* Er3Mn4Co5Pb6 (space group Cmmm): PBE V/N 20 A^3/atom
* In2PAs (space group R3m), -2.4% biaxial strain in the (11-20) plane: GFN1-xTB (tight binding) V/N 27 A^3/atom
* LaIr3Si2 (space group P6/mmm): PBE V/N 17 A^3/atom
* ScCd2SbO6 (space group Fm-3m): PBE V/N 13 A^3/atom
* CsCl-type CaPd (space group Pm-3m): PBEsol V/N 21 A^3/atom
* CaCu2ZrS4 (space group Pc): PBEsol V/N 17 A^3/atom
* Ti (space group Fm-3m): MEAM (force field) V/N 18 A^3/atom [expt.: Ti (P63/mmc): volume 17.64 Å³/atom (diffraction)]
* Hf2Si3Ge5 (space group I-4m2): PBEsol V/N 24 A^3/atom
* La2PtTiO6 (space group P4/mmm), P = 6 GPa: PET-OMat-S (machine-learned potential) V/N 13 A^3/atom
* hexagonal tungsten carbide: r2SCAN V/N 10 A^3/atom [expt.: volume 10.38 Å³/atom (300 K, diffraction)]
* HfZrSe4 (space group C2/m), +0.5% biaxial strain in the (100) plane: rev-vdW-DF2 V/N 26 A^3/atom
* Cd2SeTe (space group R-3m): PBE V/N 26 A^3/atom
* Li4NBr (space group P-43m): PET-OMat-S (machine-learned potential) V/N 21 A^3/atom
* GeSiC2 (space group I-42d): PET-MAD-S 1.6 (machine-learned potential) V/N 11 A^3/atom
* Fe3SSe2 (space group P6_3/mmc): PBE V/N 15 A^3/atom
* Sn2SSe3 (space group C2/m), (100) biaxial strain, ε = +2%: SevenNet-0+D3(BJ) (machine-learned potential) V/N 25 A^3/atom
* Ga2PSb (space group P3m1): WC V/N 24 A^3/atom
* Ru2GeSi (space group P21), +0.8% uniaxial strain along [001]: PBEsol V/N 14 A^3/atom
* RbKMg2F6 (space group P4/mmm): PET-MAD-S 1.6 (machine-learned potential) V/N 13 A^3/atom
* PbSbAsO6 (space group P312), +1.2% biaxial strain in the (0001) plane: PET-OMAD-S (machine-learned potential) V/N 14 A^3/atom
* barium hafnium sulfide (space group I4/mcm): PBEsol V/N 24 A^3/atom
* BaRh2Ge2 (space group I4/mmm): MACE-MPA-0 (machine-learned potential) V/N 22 A^3/atom
* fluorite-type cobalt disilicide (space group Fm-3m), P = 5 GPa: LDA V/N 12 A^3/atom [expt.: CoSi2 (Fm-3m) at ambient pressure: volume 12.87 Å³/atom (diffraction)]
* beta-tin silicon: GFN1-xTB (tight binding) V/N 17 A^3/atom [expt.: Si (Fd-3m): volume 20.02 Å³/atom (298 K, diffraction)]
* WMoS2Te2 (space group P3m1), (0001) biaxial strain, ε = -1%: PET-OMAD-S+D3(BJ) (machine-learned potential) V/N 19 A^3/atom
* FeRhPtAl (space group Pmmm), at 1.5 GPa: PBEsol V/N 13 A^3/atom
* cubic BaMoO3: MACE-MPA-0 (machine-learned potential) V/N 14 A^3/atom
* InGaS2 (space group R3m), (0001) biaxial strain, ε = +1%: PBE+D3(BJ) V/N 24 A^3/atom
* face-centered cubic platinum, P = 16 GPa: LAK V/N 15 A^3/atom [expt.: Pt (Fm-3m) at ambient pressure: volume 15.08 Å³/atom (diffraction)]
* Ag4CrFe3O8 (space group C2/m): PBE+U V/N 12 A^3/atom
* germanium monotelluride (space group P-6m2): PBE V/N 27 A^3/atom [expt.: GeTe (Fm-3m): volume 27.16 Å³/atom (diffraction)]
* Ge3Hf3N8 (space group P-6): PBE V/N 15 A^3/atom